DFT results

Compound	Space group	Case	Method	Result	measured
KAg(CO₃)F	Ima2	-	HSE	HSE06 band gap 1.62 eV	-
La2Rh3Ge5	Ibam	-	r²SCAN	V/N 19 A^3/atom	-
Li₂MgZrO₄	I4̄m2	-	r²SCAN	V/N 10 A^3/atom	-
BaAuF	P4/nmm	-	GGA-PBE	enthalpy of formation -2.2 eV per atom	-
D022 MoNi3	I4/mmm	-	r²SCAN	V/N 12 A^3/atom	MoNi3 (Pmmn): volume 11.90 Å³/atom (diffraction)
CsAuO	Pnma	-	r2SCAN+rVV10	enthalpy of formation -0.9 eV per atom	-
CaV2B6	P6/mmm	-	GGA-PBE	V/N 9 A^3/atom	-
USi	Pnma	-	r²SCAN	D_calc 11.97 g cm⁻³; cohesive energy Ec 5.45 eV per atom; D(EF) 1.04 per eV per atom	density 10.4 g/cm³ (orthorhombic, theoretical density)
strontium-intercalated graphite (SrC₆)	-	-	r²SCAN	compression modulus 143 GPa	-
Li₂PdSb	F4̄3m	-	r²SCAN	modulus of rigidity (G) 32 GPa; elastic modulus (E) 83 GPa	-
Lu₂MnS₄	Fd3̄m	-	r²SCAN	calculated minimum direct band gap 1.94 eV	-
Li2Ta2CN2	P63mc	no spin	r²SCAN	V/N 10 A^3/atom	-
Rb2Be3(CN2)4	C222	-	r²SCAN	V/N 14 A^3/atom	-
LiAlSiO4	I-4	-	HSE	net magnetic moment μ 0.0 μ_B/atom	-
calcium magnesium oxide (CaMgO₂)	Fd3̄m	-	r2SCAN+U	enthalpy of formation -3.1 eV per atom	-
TlBa₂TaO₆	Fm3̄m	-	r²SCAN	electronic dielectric permittivity εel (r2SCAN meta-GGA) 4.80	-